Calculated properties

ordered Hf0.125Ti0.125Zr0.75 in Cmmm, No. 65 by PBEsol => density of states N(E) averaged over approximately E_F ± 0.2 eV 1.573 states/eV per atom
Sr2CdO2ClBr in I4mm by r²SCAN+D3(BJ) => V/N 20 Å3/atom
Al1 C2 V3 in P6_3/mmc, No. 194 by r²SCAN => density of states N(E) averaged over approximately E_F ± 0.4 eV 0.480 states/eV per atom
ordered Cd0.75Zn0.25O in P-43m, No. 215 by LDA+U => V/N 14 Å3/atom
Zr3MoN4 in Pmm2 by PET-OMat-S (machine-learned potential) => V/N 12 Å3/atom
Pd1 Sr1 Te1 in I4_1md, No. 109 by PET-OMAD-S (machine-learned potential) => G_Hill 22.61 GPa, E_Hill 60.24 GPa, C11 87.71 GPa, C12 30.99 GPa, C13 47.29 GPa, C33 131.9 GPa
N1 Nd3 Sr1 in Pm-3m, No. 221 by r²SCAN (remark: doubtful: the run may have ended in a false, metastable or unconverged electronic or spin state) => heat of formation -0.1 eV atom⁻¹
Br2 F1 La1 in P6_3/mmc, No. 194, -0.75% uniaxial deformation along [11-20] by DSH => theoretical direct band gap 6.445 eV
Al1 Cu1 O8 W2 in C2/c, No. 15 by PET-MAD-S 1.6 (machine-learned potential) => B_0 163 GPa
ordered Sn0.8Ge0.2Te in I4, No. 79, applied [100]–[001] shear of +2.25% by HISS => theoretical bandgap energy 0.5 eV
Sr2TaNbF14 in Pm, -0.75% biaxial strain in the (001) plane by GLLB-SC => theoretical bandgap energy 8.3 eV
TiAuAl in Immm by BEEF-vdW => theoretical bandgap energy 0.0 eV
Au2InCuSb2 in R3m by PBEsol => ρ_calc 10.06 g/cc, average nearest-neighbor distance 2.708 Å, cell length a 4.523 Å, c lattice constant 22.80 Å, average Cu-site bond length (4 nearest neighbors) 2.759 Å
ordered Sc0.5In0.5N in C2/m, No. 12 by EV93 => average ε_∞ 9.083, n_∞ (orientational average) 3.014
As1 Ba1 F1 in Cmcm, No. 63, ε_biax = +1% in the (001) plane by r²SCAN+SOC => ΔE vs. the undeformed cell 1.504 meV/atom, ⟨σ_∥⟩ (tension positive) 0.997 GPa
antiperovskite Ca3AuN by r²SCAN (remark: without LO-TO splitting) => ω_max(Γ) 330 cm-1
Nb2AuC in P63/mmc by HSE06 (remark: without LO-TO splitting) => ω_max(Γ) 665 cm-1
Ge1 Na2 O6 Te1 in R-3, No. 148 by HSE06 => heat of formation -1.4 eV atom⁻¹
Mg1 Sn1 Te2 in R-3m, No. 166, at a pressure of 0.5 GPa by HSE12s => theoretical bandgap energy 0.0 eV
InGaBi2 in Pmm2 by PET-MAD-S 1.6 (machine-learned potential) => G_Hill 15.05 GPa, E_Hill 40.63 GPa, polycrystalline Poisson's ratio ν (Hill average) 0.350, isotropic aggregate V_P 2.706 km s⁻¹, polycrystalline shear wave velocity 1.301 km s⁻¹, Debye temperature from elastic constants 143.2 K
Li1 P1 S1 in P2_1/m, No. 11 by optB88-vdW => V/N 19 Å3/atom
Ca1 In2 O4 in Fd-3m, No. 227, -3.6% (001) biaxial strain, out-of-plane dimension fixed by HSE06 => theoretical bandgap energy 4.0 eV; vs measured: unstrained Ca1 In2 O4 (orthorhombic, Pnma): band gap 3.88 eV (powder, diffuse reflectance)
Bi1 In1 O4 in Cmcm, No. 63 by PBEsol (remark: doubtful: the gap is so narrow that the bands may be crossed or inverted) => theoretical bandgap energy 0.1 eV
2H-ScCuO2 in P63/mmc, -3% uniaxial strain along [1-100], other dimensions held by r²SCAN => average nearest-neighbor distance 1.880 Å, smallest first-neighbour distance of oxygen 1.813 Å, maximum first-shell bond length around oxygen 1.813 Å